Computed values

layered perovskite Ca$_3$Ti$_2$O$_7$ (pressure: 10 GPa) was studied in hybrid DFT (HSE06), where its calculated smallest direct gap equals 4.158 eV. Measurements on Ca3Ti2O7 (Cmc21) at ambient pressure find a band gap of 3.94 eV (single crystal, 300 K, optical absorption).
MnCo5Ga2 (space group I4/mmm) (+1% biaxial strain in the (110) plane) was studied in DFT (PBEsol), where its lattice parameter a equals 4.009 Å, its lattice constant c equals 11.38 Å, its ρ equals 8.881 g/cm3, its mean distance to the closest neighbouring atom equals 2.443 Å, its d$_{min}$(Ga–first shell) equals 2.487 Å and its first-shell Ga bond distance (max.) equals 2.489 Å.
Ti2Fe2Rh2AlGa (space group P-4m2) was studied in DFT (PBEsol), where its density of states within about 0.2 eV of the Fermi energy equals 0.132 states/eV per atom, its isotropic shear modulus μ (Hill approximation) equals 117.9 GPa, its Hill Young's modulus E$_H$ equals 299.5 GPa, its C$_{11}$ equals 374.8 GPa, its C$_{12}$ equals 135.4 GPa and its C$_{13}$ equals 140.7 GPa.
Within hybrid DFT (HSE06), Pt$_2$Si$_3$ (space group P6$_3$/mmc, No. 194) is found to have a calculated band gap E$_g$ of 0.00 eV.